formula & symmetry & system & method & remark & result & experimental value \\
\hline
hexagonal CuBi & P63/mmc, hexagonal & - & DFT (PBEsol) & - & lattice parameter along the a axis 4.343 Å; lattice parameter c 5.090 Å; density ρ 10.88 g/cm3; nearest-neighbor distance averaged over all atoms 2.679 Å; smallest interatomic separation 2.545 Å & - \\
AlGaO3 & R3c & neutral Al vacancy, 40-atom cell, from the pure elements & r²SCAN+D4 & - & formation energy E_f 13.21 eV & - \\
cubic TiNbCo4 & F-43m, cubic & - & LAK & - & density of electronic states g(E) within roughly 0.4 eV on either side of the Fermi level 1.260 states/eV per atom & - \\
Ga2NAs & - & film, in (11-20) orientation,, film thickness ~7 Å, plane indexed on the ordered lattice, Sb replacing the outermost As atoms & DFT (PBEsol) & - & valence band maximum below the vacuum level 4.73 eV & - \\
orthorhombic nickel monosilicide & Pnma, orthorhombic & (001)-oriented surface, film thickness 14.0 Å & DFT (PBE) & - & density of electronic states g(E) within roughly 0.2 eV on either side of the Fermi level 0.406 states/eV per atom & - \\
tetragonal Ga3PSb2 & I-4m2, tetragonal & (100)-oriented surface, film thickness 8.5 Å & DFT (PBE) & - & nearest-neighbor distance averaged over all atoms 2.527 Å; separation of the film's two opposite outermost atomic planes 7.036 Å; smallest interatomic separation 2.357 Å & - \\
titanium dioxide(B) & - & (001)-oriented surface, film thickness 12.5 Å & DFT (PBEsol) & - & valence band maximum below the vacuum level 6.96 eV & TiO2 (P42/mnm): ionisation energy = 7.36 eV (single crystal, (001) face, photoelectron spectroscopy) \\
CsCl-type ruthenium aluminide & - & (110)-oriented surface, film thickness 12.5 Å & DFT-LDA & - & nearest-neighbor distance averaged over all atoms 2.548 Å; separation of the film's two opposite outermost atomic planes 10.44 Å; smallest interatomic separation 2.541 Å & - \\
tetragonal VCoSi & I-4m2, tetragonal & Hf incorporated on the vanadium sublattice, 1 in every 8, with -1% equibiaxial strain parallel to (001) in the ordered crystal's frame & DFT (PBE) & doubtful: it includes the strain energy of another functional's geometry & energy of substitution 0.66 eV & - \\
CaCl2-type SiO2 & Pnnm & under +0.8% of biaxial strain in the (100) plane & PW91 & - & computed max. energy gap near EF 5.242 eV; computed energy gap between occupied and unoccupied states 5.242 eV & unstrained SiO2 (phase not stated): band gap = 9.0 eV (indirect) \\
WC-type niobium nitride & P-6m2, hexagonal & - & r²SCAN+rVV10 & - & density of electronic states g(E) within roughly 0.4 eV on either side of the Fermi level 0.104 states/eV per atom & - \\
CdZnS2 & - & film, in (11-20) orientation,, film thickness ~8 Å, plane indexed on the ordered lattice, Te replacing the outermost S atoms & HSE06@PBE & - & computed E_gap 3.12 eV & - \\